When CoMnFeO4 (No. 74) is calculated with r²SCAN+U, the heat of formation is -1.69 eV atom⁻¹.
We ran r²SCAN+rVV10 on antimony sesquioxide (Sb2O3) (No. 4) and found that its magnetic moment per atom is 0.00 Bohr magnetons per atom.
We ran r²SCAN on Hf3Co4CuB2 (No. 127) and found that its heat of formation is -0.39 eV atom⁻¹.
When Eu2MoO4S2 (I-42m) is calculated with PBEsol, the f-electron excitation energy to the unoccupied bands in the Hubbard-I approximation is 8.1 eV.
When orthorhombic stannous selenide (No. 62) is calculated with r²SCAN, the clamped-ion permittivity ε_∞ computed with the r2SCAN functional is 18.97. In experiments on it, the electronic permittivity is 16 (single crystal, along c, 295 K, far-infrared reflectance).
We ran r²SCAN+rVV10 on Sr4Ni3C18 (No. 164) (remark: the magnetic order is undecided) and found that its magnetic moment per atom is 0.04 Bohr magnetons per atom.
We ran r²SCAN on Hf4CoNi (I422) (no spin) and found that its rigidity modulus is 20 GPa and its Young's modulus of elasticity is 58 GPa.
When C12N8S2 (No. 63) is calculated with r²SCAN+D4, the heat of formation is 0.44 eV atom⁻¹.
We ran r²SCAN on NaLuMnSc2F12 (P3) (remark: the magnetic order is undecided) and found that its magnetic moment per atom is 0.29 Bohr magnetons per atom.
We ran HSEsol on LuCuMg3S5 (No. 156) and found that its calculated bandgap is 1.19 eV.
When Th2I5BrCl2 (P1) is calculated with r²SCAN+rVV10, the calculated bandgap is 2.24 eV.
We ran r²SCAN on Na5Fe6Ge2As4 (No. 35) and found that its heat of formation is -0.22 eV atom⁻¹.